| Formula | Space group | Case | Functional | Remark | Result | experiment |
|---|---|---|---|---|---|---|
| MgCd2S2Se | Imm2 | - | MN12-SX | - | calculated E_g (direct) 2.318 eV | - |
| SrNaAs | F-43m | - | HSE | - | calculated E_g (direct) 2.138 eV | - |
| ScAl2N3 | P3m1 | at 12 GPa | HSE | - | calculated E_g (direct) 4.313 eV | - |
| SnGeO4 | I-4m2 | -1% biaxial strain in the (001) plane | r2SCAN0 | - | calculated E_g (direct) 4.994 eV | - |
| Zn5MgSe6 | P3m1 | - | GGA-PBEsol | - | calculated E_g (direct) 1.328 eV | - |
| Ag2RbCsSe2 | P4mm | in the unit cell of CsRbNa2Se2 | r2SCAN+D3(BJ) | - | calculated E_g (direct) 1.113 eV | - |
| Rb2AgCuTe2 | P-6m2 | - | HSE | - | calculated E_g (direct) 1.295 eV | - |
| Ba4PI4Br | C2/m | - | vdW-DF2 | - | calculated E_g (direct) 1.601 eV | - |
| wurtzite-derived Mg2PN3 | - | - | evGW@r2SCAN | - | calculated E_g (direct) 6.611 eV | - |
| Y2AsPSe8 | C2 | - | HSE06+D3(BJ) | - | calculated E_g (direct) 1.742 eV; directionally averaged hole effective mass (harmonic mean) 1.145 m0 | - |
| BiBa4Cl5 | Immm | - | r2SCAN+D3(BJ)-ATM | - | calculated E_g (direct) 1.408 eV | - |
| RhAlF6 | R-3 | +1.5% strain applied along the [1-100] axis | HSE | - | calculated E_g (direct) 4.342 eV | - |
| PtHf3S3Se5 | P3m1 | - | r2SCAN+rVV10 | - | calculated E_g (direct) 1.223 eV | - |
| HfBa2O4 | I4/mmm | - | GGA-PBEsol | - | calculated E_g (direct) 3.538 eV | - |
| Tl2NaKI4 | P2/m | -3% strain applied along the [100] axis | GW (G0W0 from r2SCAN) | - | calculated E_g (direct) 4.496 eV | - |
| MgCdSe2 | P-4m2 | - | r2SCANh | - | calculated E_g (direct) 2.588 eV | - |
| Na4BaP2 | R-3m | - | WC | - | calculated E_g (direct) 0.899 eV | - |
| PtSr2H4 | I4/mmm | ε_biax = +2% in the (001) plane | HSE | - | calculated E_g (direct) 1.942 eV; energy difference ΔE with respect to the unstrained lattice 3.312 meV/atom; mean in-plane stress σ_∥ (positive = tensile) 1.738 GPa | - |
| Sn7STe6 | R-3m | - | r²SCAN | doubtful: the gap is so narrow that the bands may be crossed or inverted | calculated E_g (direct) 0.064 eV | - |
| MgCN2 | R-3m | ε_biax = -2% in the (0001) plane | evGW@r2SCAN | - | calculated E_g (direct) 7.618 eV | - |
| tetragonal MoZnSr2O6 | - | - | HSE | - | calculated E_g (direct) 3.901 eV | - |
| ordered PbS0.5Se0.5 | P-4m2 | - | HSE12 | - | calculated E_g (direct) 1.313 eV | PbS0.5Se0.5 (alloy, Fm-3m): band gap 0.33 eV (300 K) |
| In2BaO4 | Fd-3m | under 3 GPa pressure | DSH | - | calculated E_g (direct) 4.565 eV | In2BaO4 (monoclinic, P21/c) at ambient pressure: band gap 2.8 eV (powder, diffuse reflectance) |
| AuSbSe2 | R-3m | on the lattice of AuIrSe2 | MGGAC | - | calculated E_g (direct) 0.958 eV | - |
| PbPdYLi | F-43m | - | GW (G0W0 from r2SCAN) | - | calculated E_g (direct) 0.966 eV | - |
| Ga3AlMg2O8 | R-3m | - | r2SCAN+D3(BJ) | - | calculated E_g (direct) 4.344 eV | - |
| Rb4OBr2 | I4/mmm | - | DD-RSH-CAM | - | calculated E_g (direct) 3.631 eV | - |
| Cu2ZnSiS4 | Pc | - | r2SCAN+D3(BJ) | - | calculated E_g (direct) 2.134 eV | Cu2ZnSiS4 (wurtz-stannite, Pmn21): smallest direct gap 3.32 eV (300 K) |
| CuPt-type In0.5Al0.5P | - | under 2 GPa pressure | r²SCAN | - | calculated E_g (direct) 2.257 eV | In0.5Al0.5P (alloy, F-43m): smallest direct gap 2.69 eV (film, 5 K) |
| ZnPbSSe | P6_3mc | under 1 GPa pressure | WC | - | calculated E_g (direct) 1.212 eV | - |
| Al5InAs3Sb3 | P3m1 | ε_biax = -1% in the (11-20) plane | sX-LDA | - | calculated E_g (direct) 0.649 eV | - |
| ZnCdMg2O4 | I-42m | ε_biax = +1.6% in the (001) plane | TASK | - | calculated E_g (direct) 2.908 eV | - |